Benchmark for Ca3Si2As4 (P21/c)

### Volume
| source | value | notes |
|---|---|---|
| HSE06 | 23.84 Å³/atom | calculated |
| r2SCAN | 23.78 Å³/atom | calculated |
| expt. | 23.92 Å³/atom | diffraction |